At the HSE06 level, hexagonal Co₆ZnGaSn₄ (P6/mmm, No. 191) (on the lattice of Co6ZnGaGe4) (remark: doubtful: the cells may be in different spin or electronic states, so their differences needn't come from the stated change) shows a DOS within ~0.4 eV of EF of 0.267 states/eV per atom and a maximum atom-resolved spin moment of 1.197 μB. Experiment gives unstrained MnAlGe (Cu2Sb type, P4/nmm) an ordered moment of 1.7 μB (for Mn, M(I) site). According to HSE06, Cu2Sb-type manganese aluminum germanide (-2% biaxial strain in the (110) plane) has a DOS within ~0.2 eV of EF of 0.283 states/eV per atom, a spin polarization near the Fermi level of -26.14 % and a maximum atom-resolved spin moment of 3.772 μB. According to r²SCAN, YCuZn (C2/m) has a formation enthalpy of -0.35 eV atom⁻¹. At the MACE-MPA-0 (machine-learned potential) level, Ga2In2AsSb3 (R3m) shows a cell volume per atom of 31.6 Å³ per atom. According to BEEF-vdW, rhombohedral MgPb₃S₂Se₂ (R-3m, No. 166) has a calculated band gap Eg of 0.39 eV. According to WC, Ta2Nb2GeSi (P4mm) has a DOS within ~0.2 eV of EF of 0.508 states/eV per atom. Measurements on RbAuSe (Cmcm) find a volume of 31.76 Å³/atom (diffraction). At the vdW-DF-C09 level, RbAuSe (Cmcm) (remark: doubtful: it relaxed to a cell whose proportions differ from the given one's by over 8%) shows a cell volume per atom of 29.4 Å³ per atom. According to rVV10, monoclinic PtTeCl₂ (P2₁/m, No. 11) has a min. optical phonon freq. at Γ (imag. as negative) of 41.14 cm-1. Experimentally, Li3NbO4 (C2/m) at ambient pressure has a volume of 9.39 Å³/atom (20 K, diffraction). According to r²SCAN, tetragonal lithium orthoniobate (I4/mmm, No. 139) (at 3 GPa) has a cell volume per atom of 8.7 Å³ per atom. At the PBEsol level, Tl4SbAsBi2 (I-4) shows a calculated band gap Eg of 0.00 eV. According to r²SCAN, monoclinic AuSn₂Bi (C2/m, No. 12) has a DOS within ~0.4 eV of EF of 0.488 states/eV per atom and a highest Gamma-point phonon wavenumber of the calculated cell of 119.0 cm-1. At the r2SCAN+D3(BJ)-ATM level, monoclinic Sc₂InGa₃N₆ (Pm, No. 6) shows a formation enthalpy of -0.80 eV atom⁻¹. According to BLYP, rhombohedral ordered Mg₀.₂Cd₀.₈S₀.₄Se₀.₆ (R3m, No. 160) has a hole effective mass (harmonic mean over directions) of 0.270 m₀. According to rev-vdW-DF2, rhombohedral Sr₂FeAgO₆ (R-3, No. 148) (remark: doubtful: it includes the strain energy of another functional's geometry) has a formation enthalpy of -1.77 eV atom⁻¹. According to HSE06, hexagonal Zr₂N₂Se (P6₃/mmc, No. 194) (+1% biaxial strain in the (0001) plane, other dimensions held) (remark: without LO-TO splitting) has a top zone-centre optical mode of 669 cm-1. According to r²SCAN, tetragonal PtCo₃Al₄ (P4/mmm, No. 123) has a formation enthalpy of -0.64 eV atom⁻¹. At the BEEF-vdW level, orthorhombic Ag₂ZnSiS₂Se₂ (Fmm2, No. 42) shows a formation enthalpy of -0.43 eV atom⁻¹. According to PBEsol, tetragonal Mg₃Cu₂In (P4/mmm, No. 123) has a min. optical phonon freq. at Γ (imag. as negative) of 64.94 cm-1, a ρph(300 K) in the ab plane of 5.430 μΩ cm, a phonon contribution to the c-axis resistivity at room temperature of 7.100 μΩ cm, an electron-phonon interaction constant lambda of 0.325 and a mean free path of electrons at room temperature of 16.66 nm. According to EAM (force field), cubic silver (Fm-3m, No. 225) (+0.8% uniaxial strain along [111]) has a ΔE vs. the undeformed cell of 0.485 meV per atom and a uniaxial normal stress (compression negative) of 1.132 GPa. Experiment gives unstrained SnSe (Pnma) a band gap of 0.9 eV (approximate). According to TASK, α-tin selenide (+6.75% shear strain between [010] and [100]) has a calculated band gap Eg of 1.39 eV. At the r2SCAN+rVV10 level, cubic IrAg₇ (Fm-3m, No. 225) shows a cell volume per atom of 16.4 Å³ per atom. At the PBEsol level, rhombohedral Ti₂CoIr₃ (R-3m, No. 166) shows a calculated band gap Eg of 0.00 eV. At the PBEsol level, rhombohedral In₃B₂P₄Sb (R3m, No. 160) shows a formation enthalpy of 0.10 eV atom⁻¹. At the EV93 level, ZnAl2Se4 (P-42m) (+1.5% uniaxial strain along [110]) shows an ε∞ (isotropic average) of 5.732 and an orientationally averaged refractive index in the long-wavelength limit of 2.394.